Hf6MnInBi (P-6) | WC (remark: doubtful: it includes the strain energy of another functional's geometry) | formation energy: -0.2 eV/atom
ordered Zr<sub>0.5</sub>Ti<sub>0.5</sub>MnCoGa (P-4m2), 1/1 SL | PBEsol | D(E) averaged from about 0.4 eV below to about 0.4 eV above E<sub>F</sub>: 1.058 states/eV per atom | spin polarization near the Fermi level: -60.99 % | largest on-site spin moment: 0.901 μ_B
ordered KSnAs<sub>0.5</sub>Sb<sub>0.25</sub>P<sub>0.25</sub> (Cm) | r²SCAN | volume: 32 Å³/atom
C<sub>2</sub>Gd<sub>2</sub>Ir<sub>3</sub>Rh<sub>3</sub> (R-3m), 1/1 SL | HSE06 | magnetic moment: 1.4 Bohr magnetons per atom
Cu<sub>4</sub>In<sub>2</sub>MnZn (P4/mmm) | PBEsol+DMFT | largest paramagnetic-state d-shell local moment at long times: 3.416 μ_B | largest instantaneous d-shell moment m<sub>inst</sub>: 3.569 μ_B
Co<sub>2</sub>Ge<sub>2</sub>Hf (I4/mmm) | PBEsol | D(E) averaged from about 0.4 eV below to about 0.4 eV above E<sub>F</sub>: 0.673 states/eV per atom
GeMo<sub>2</sub>NbSiZr (P2<sub>1</sub>), 2/2 SL | r²SCAN | D(E) averaged from about 0.4 eV below to about 0.4 eV above E<sub>F</sub>: 0.570 states/eV per atom
Al<sub>6</sub>BiSbTe<sub>4</sub> (P4/mmm), 1/1 SL | LDA | D(E) averaged from about 0.4 eV below to about 0.4 eV above E<sub>F</sub>: 0.352 states/eV per atom
La2ZrTiSi2 (P-4m2) | MACE-MPA-0 (machine-learned potential) | incompressibility: 56 GPa
CsScTe2 (R-3m) | r²SCAN | volume: 36 Å³/atom
ordered In<sub>2</sub>Se<sub>0.5</sub>S<sub>0.5</sub> (R3m), 1/1 SL | PET-MAD-S 1.6 (machine-learned potential) | volume: 27 Å³/atom
Co<sub>2</sub>Os<sub>3</sub>Ru<sub>3</sub>Sc<sub>4</sub> (R-3m), 1/1 SL | LDA (VWN) | calculated energy gap: 0.0 eV
Ge<sub>2</sub>O<sub>8</sub>SnZr (Cmmm), 1/1 SL | HSE06 | mean nearest-neighbour (NN) distance of zirconium for a coordination number of 6: 2.071 Å
NiAs-type TiSe (P63/mmc) | r2SCAN+rVV10 | D(E) averaged from about 0.4 eV below to about 0.4 eV above E<sub>F</sub>: 0.642 states/eV per atom
Co<sub>2</sub>FeMn<sub>2</sub>Ni<sub>2</sub>Pt (Amm2), 1/1 SL | r²SCAN | magnetic moment: 1.9 Bohr magnetons per atom
chalcopyrite CuSe<sub>2</sub>Tl | PET-OMat-S (machine-learned potential) | formation energy: -0.2 eV/atom; vs expt.: formation enthalpy -98 kJ/mol (at 298 K, by electromotive force measurements)